Computed values

Within PBE, orthorhombic Ga3PAs2 (Imm2, orthorhombic) is found to have a cell volume per atom of 23 A^3/atom.
CsCl-type TiPd was studied in PBE, where its cell volume per atom equals 16 A^3/atom. Experiment gives it a volume of 16.08 Å³/atom (diffraction).
Within SCAN, cubic PdNi2Sn (Fm-3m, cubic) is found to have a mean density of states in a window of roughly ±0.2 eV centred on EF of 0.560 states/eV per atom and an average band velocity magnitude at EF of 6.036 10⁵ m/s.
kochkarite (PbBi4Te7) (+1.6% uniaxial strain along [11-20]) was studied in PBE+D3(BJ), where its lattice parameter a equals 4.420 Å, its lattice constant c equals 23.72 Å, its mass density equals 7.935 g/cm^3, its average distance from each atom to its closest neighbor equals 3.121 Å, its shortest bond length from Pb to its first coordination sphere equals 3.211 Å and its maximum first-shell bond length around lead equals 3.218 Å. In experiments on unstrained PbBi4Te7 (kochkarite, P-3m1), the density is 7.89 g/cm³ (calculated from X-ray cell). In experiments on unstrained PbBi4Te7 (P-3m1), a = 4.409, c = 24 Å.
ScGa3Al2N6 (Cm) (+1.5% uniaxial strain along [100]) was studied in PBE, where its theoretical minimum direct band gap equals 2.576 eV.
Within PBEsol, monoclinic VNbO4 (P21, monoclinic) is found to have a mean density of states in a window of roughly ±0.4 eV centred on EF of 0.442 states/eV per atom, a spin polarization around the Fermi energy of 70.45 % and a maximum atom-resolved spin moment of 1.295 μ_B.
ZrVS4 (P-6m2) (+0.5% biaxial strain in the (0001) plane) was studied in PBE+D3(BJ), where its out-of-plane strain normal to (0001) equals -0.232 %.
Within LDA, trigonal ordered PbS0.5Se0.25Te0.25 (P3m1, trigonal) is found to have a theoretical energy band gap of 0.8 eV.
Within PBEsol, tetragonal NaAuRe2O8 (I-4, tetragonal) (at 6 GPa) is found to have a lattice parameter a of 5.171 Å, a lattice constant c of 11.03 Å, a mass density of 8.112 g/cm^3, an average distance from each atom to its closest neighbor of 1.849 Å, a shortest bond length from Na to its first coordination sphere of 2.369 Å and a maximum first-shell bond length around sodium of 2.465 Å.
SmNdFe4Co13 (R3m) was studied in PBE, where its formation energy per atom equals -0.1 eV atom⁻¹.
monoclinic SiC (Cm, monoclinic) was studied in PBE, where its mean density of states in a window of roughly ±0.2 eV centred on EF equals 0.110 states/eV per atom.
Within r²SCAN+rVV10, orthorhombic Ti2Nb3Mo3 (Pmm2, orthorhombic) (+2.4% biaxial strain in the (010) plane) is found to have a mean density of states in a window of roughly ±0.2 eV centred on EF of 1.240 states/eV per atom.